Q: What does LDA give for BeHg3S4 [P-43m]?
A: The volume is 21.4 A^3/atom.

Task: estimate the PBEsol result for B2 CoFe (+3% biaxial strain parallel to (110)).
Answer: volume 11.4 A^3/atom
In experiments on unstrained CoFe (Pm-3m), the volume is 11.66 Å³/atom (diffraction).

Q: What does r2SCAN+rVV10 give for LaRhAuGa2 [P4/nmm]?
A: The volume is 19.7 A^3/atom.

Q: What does PET-MAD-S 1.6 (machine-learned potential) give for In2BSbAs2 [Imm2] (+0.5% strain applied along the [100] axis)?
A: The volume is 24.7 A^3/atom.

Task: estimate the optPBE-vdW result for Mg3Ni2PdGa3 [P-6] (+1% strain applied along the [11-20] axis) (remark: doubtful: it relaxed to a cell whose proportions differ from the given one's by over 8%).
Answer: volume 15.8 A^3/atom

Task: estimate the HSE06 result for Zn5HgSSe5 [R3].
Answer: volume 23.5 A^3/atom

Q: What does r2SCAN give for K2TaBr6 [Fm-3m]?
A: The volume is 31.9 A^3/atom.

Task: estimate the rev-vdW-DF2 result for Zn2Ga2S5 [P63/mmc].
Answer: volume 19.6 A^3/atom

Q: What does SevenNet-0 (machine-learned potential) give for TiVIr6 [P-6m2] (at 5 gigapascals)?
A: The volume is 14.1 A^3/atom.

Q: What does r2SCAN give for Ni2Ag2In5Bi [P3m1]?
A: The volume is 21.2 A^3/atom.

Q: What does PET-MAD-S 1.6 (machine-learned potential) give for HgZn4Te5 [R3m] (+2% uniaxial strain along [0001])?
A: The volume is 30.2 A^3/atom.

Q: What does HSE06+D3 give for C8H2F4O4 [C2/m] (at 4.5 gigapascals)?
A: The volume is 9.8 A^3/atom.

Q: What does LAK give for CuInC4N4 [P-43m]?
A: The volume is 22.7 A^3/atom.

Q: What does MACE-MPA-0 (machine-learned potential) give for CrMoRu6 [P-6m2] (+3% strain applied along the [11-20] axis)?
A: The volume is 14.2 A^3/atom.

Q: What does PBEsol give for GeO2 [P2_1] (remark: doubtful)?
A: The volume is 16.3 A^3/atom.
Experiment gives GeO2 (P42/mnm) a volume of 9.20 Å³/atom (diffraction).

Task: estimate the BEEF-vdW result for B2AsSb [R3m].
Answer: volume 16.3 A^3/atom

Task: estimate the r2SCAN result for Mo8Ni [I4/mmm].
Answer: volume 15.2 A^3/atom

Task: estimate the PBEsol result for WPd3Cu2 [P4/mmm] (+1% biaxial strain parallel to (001)).
Answer: volume 13.7 A^3/atom

Task: estimate the PBEsol result for AgZn5 [Cmmm] (-2.25% strain applied along the [010] axis).
Answer: volume 14.3 A^3/atom

Task: estimate the HSE06 result for Ti10ON [P-1] (+2% uniaxial strain along [001]).
Answer: volume 14.9 A^3/atom

Q: What does HSE06+D3(BJ) give for C38H40Cl6N6O2S2 [P-1] (at 2 gigapascals) (remark: doubtful: the cell isn't fully relaxed)?
A: The volume is 9.5 A^3/atom.
Experimentally, C38H40Cl6N6O2S2 (P-1) at ambient pressure has a volume of 11.05 Å³/atom (173 K, diffraction).

Task: estimate the PET-MAD-S 1.6+D3(BJ) (machine-learned potential) result for Sb4SSeTe4 [Cm].
Answer: volume 30.2 A^3/atom

Q: What does GFN1-xTB (tight binding) give for Si-III (-3% strain applied along the [110] axis)?
A: The volume is 19.9 A^3/atom.
As measured, unstrained Si (Ia-3) has a volume of 18.26 Å³/atom (diffraction).

Task: estimate the r2SCAN result for PtZn2Cu4 [R3m].
Answer: volume 12.9 A^3/atom

Q: What does r2SCAN give for MgBe2S3 [Cc]?
A: The volume is 16.9 A^3/atom.

Task: estimate the HSE06 result for Rb2AgYF6 [Fm-3m].
Answer: volume 19.4 A^3/atom

Q: What does SevenNet-l3i5 (machine-learned potential) give for Rb2NaHoF6 [I4/m]?
A: The volume is 18.1 A^3/atom.

Task: estimate the GFN1-xTB (tight binding) result for WMo3Se8 [P-6m2] (-3% biaxial strain parallel to (0001)) (remark: doubtful: it relaxed to a cell whose proportions differ from the given one's by over 8%).
Answer: volume 18.7 A^3/atom

Q: What does PET-OMat-S (machine-learned potential) give for Ga4P3Bi [I-42m]?
A: The volume is 23.5 A^3/atom.

Q: What does r2SCAN give for CuInSe2 [R-3m] (+1.5% biaxial strain in the (0001) plane)?
A: The volume is 20.6 A^3/atom.
As measured, unstrained CuInSe2 (I-42d) has a volume of 24.30 Å³/atom (293 K, diffraction).

Task: estimate the r2SCAN result for Ca7Bi3O2 [I4/mmm].
Answer: volume 25.2 A^3/atom

Q: What does r2SCAN give for Gd2Pd6In [P-3m1] (+1.5% uniaxial strain along [0001])?
A: The volume is 19.1 A^3/atom.